First-principles data

At the rVV10 level, monoclinic In2AlGaSSe3 (Cm, #8) shows a volume per atom of 27.1 Å^3/atom. According to r2SCAN, tetragonal AgAlS2 (P-4m2, #115) (at a pressure of 0.5 GPa) has a volume per atom of 21.0 Å^3/atom. When AgAlS2 (P3m1) at ambient pressure is measured, the volume is 18.14 Å³/atom (diffraction). At the EV93 level, rhombohedral MgSnBr6 (R-3, #148) shows a calculated bandgap of 1.58 eV. According to PBEsol, monoclinic PTeSe (C2/m, #12) (remark: without LO-TO splitting) has a highest phonon wavenumber at q = 0 (without LO–TO splitting) of 341 cm⁻¹. According to MACE-MPA-0 (machine-learned potential), monoclinic Ag3InGa2O6 (C2/m, #12) has an incompressibility of 122 GPa. According to TPSS, rhombohedral CaY2P (R-3m, #166) has a calculated bandgap of 0.00 eV. At the r²SCAN+rVV10 level, B2 CoAl (strained +4.5% in shear between [001] and [110]) shows a DOS within ~0.2 eV of EF of 0.392 states/eV per atom, a Fermi-surface average of vF of 3.167 10⁵ m/s, a ΔE vs. the undeformed cell of 11.62 meV per atom and a shear stress of 7.494 GPa. At the PET-MAD-S 1.6 (machine-learned potential) level, Cs4SiCN4 (C2/m) shows an incompressibility of 20 GPa. According to PBEsol, CoCu7 (Fm-3m) (remark: not the ground state) has an incompressibility of 172 GPa. According to PBEsol, trigonal MgBeZn2S4 (P3m1, #156) has a calculated bandgap of 2.69 eV. According to evGW0@r²SCAN, rhombohedral KAl2BiO6 (R3, #146) (at a pressure of 8 GPa) has a calculated direct band gap of 2.053 eV. At the SevenNet-0 (machine-learned potential) level, orthorhombic CaB2S4 (Cccm, #66) (remark: without LO-TO splitting) shows a highest phonon wavenumber at q = 0 (without LO–TO splitting) of 649 cm⁻¹. According to r2SCAN, triclinic NaCuHgSnSSe3 (P1, #1) has a volume per atom of 26.5 Å^3/atom. At the MACE-MPA-0 (machine-learned potential) level, Cu2Al3GaO8 (R-3m) shows a G_VRH of 65.64 GPa, a Young's modulus E in the Hill approximation of 174.7 GPa, a frequency of the highest optical mode at Γ in the computed cell of 659.8 cm⁻¹, an energy relative to the composition-weighted average of CuAl2O4 and CuGa2O4 in their Fd-3m forms of 5.625 meV per atom, a Hill-averaged Poisson ratio of 0.331 and a polycrystalline P-wave velocity of 7.337 km/s. According to RPA@r²SCAN, rhombohedral Sc2GeS (R-3m, #166) has an E_f of -1.48 eV per atom. At the PET-OMAD-S (machine-learned potential) level, orthorhombic Ag3Cu (Pmm2, #25) shows a volume per atom of 15.4 Å^3/atom.